Simulation summary

1. B2CN (P-4m2): r2SCAN volume 6.3 Å³/atom
2. AlOs2Th (R-3m): r2SCAN volume 18.3 Å³/atom
3. Ca3BC2H (P4/mmm): r2SCAN volume 15.3 Å³/atom
4. CsF3 (R-3m): r2SCAN volume 19.3 Å³/atom
5. YLi9 (R-3m): r2SCAN volume 23.5 Å³/atom
6. Au2Ti (I4/mmm): r2SCAN volume 16.9 Å³/atom [measured: volume 16.74 Å³/atom (diffraction)]
7. CdI3 (Pmmn): r2SCAN+D4 volume 43.3 Å³/atom
8. YTe7 (Pm-3m): PBE volume 32.9 Å³/atom
9. CdAlSbTe (R3m): r2SCAN volume 32.0 Å³/atom
10. Ti2CdBaO6 (Pmc21): r2SCAN volume 12.3 Å³/atom
11. Zn3Co2Sc (P6/mmm), no spin: r2SCAN volume 14.0 Å³/atom
12. Hf3BaS6 (C2/m): PBEsol volume 24.7 Å³/atom